PET-OMat-S (machine-learned potential) gives Mg₃Sc₃Au₂ (P6̄2m) a Hill shear modulus of 27.30 GPa, an E_Hill of 72.06 GPa, a c11 of 100.8 GPa, a c12 of 56.20 GPa, a c13 of 48.91 GPa and a c33 of 92.75 GPa.

SCAN+rVV10 predicts that SnGeTe₂ (P4/mmm) (remark: doubtful: the cell and its end members may not have kept one structure) has a ΔE_mix vs. Fm3̄m SnTe and Fm3̄m GeTe of 27.66 meV per atom.

PET-MAD-S 1.6 (machine-learned potential) predicts that Zr₃VIn₂C₂ (P3m1) (remark: without LO-TO splitting) has a highest optical phonon frequency at Γ of 572 cm^-1.

PET-OMat-S (machine-learned potential) predicts that Ni4Sn5Ge3 (P-43m) (+1.6% uniaxial strain along [001]) (remark: without LO-TO splitting) has a highest optical phonon frequency at Γ of 202 cm^-1.

r2SCAN predicts that Na2ZrCl6 (R-3) has a calculated bandgap energy of 4.14 eV.

When LaAlO3 (R-3c) is measured, the electronic permittivity is 4.51 (perovskite, single crystal, FTIR reflectivity with factorized TO-LO fit) and the refractive index is 2 (single crystal, at 611 nm). r²SCAN+D3(BJ) gives rhombohedral LaAlO3 (R-3c) an orientationally averaged electronic relative permittivity εr,∞ of 4.405, a static refractive index n(0) averaged over directions of 2.099 and a birefringence Δn (ne − no) of -0.011.

r2SCAN predicts that Ru₂AlSi (Fm3̄m) (-0.5% strain applied along the [110] axis) has a volume per atom of 12.6 Å³ per atom.

HSE06 predicts that BaCdO₂ (R3̄m) has a calculated bandgap energy of 2.94 eV.

MACE-MPA-0 (machine-learned potential) predicts that CoNi5 (P4/mmm) has a Hill shear modulus of 100.9 GPa, an E_Hill of 262.2 GPa, a c11 of 377.1 GPa, a c12 of 97.03 GPa, a c13 of 175.2 GPa and a c33 of 313.7 GPa.

SevenNet-0 (machine-learned potential) predicts that TiCr3 (Immm) (remark: doubtful: it relaxed to a cell whose proportions differ from the given one's by over 8%) has a volume per atom of 12.7 Å³ per atom.

r2SCAN predicts that BaAlGaSe₄ (Ama2) (+3% strain applied along the [001] axis) has a lowest ω_opt(Γ) (< 0 if imaginary) of 37.24 cm^-1, an orientationally averaged electronic relative permittivity εr,∞ of 4.993 and a static refractive index n(0) averaged over directions of 2.234.

r2SCAN gives ZrRhPdPt (Pmmm) a calculated density of 13.05 g/cm³, a mean nearest-neighbor separation of 2.793 Å, a lattice parameter a of 3.939 Å, a unit cell dimension b of 3.962 Å, a unit-cell parameter c of 4.042 Å and an average of the 12 shortest interatomic distances from the Pt site of 2.815 Å.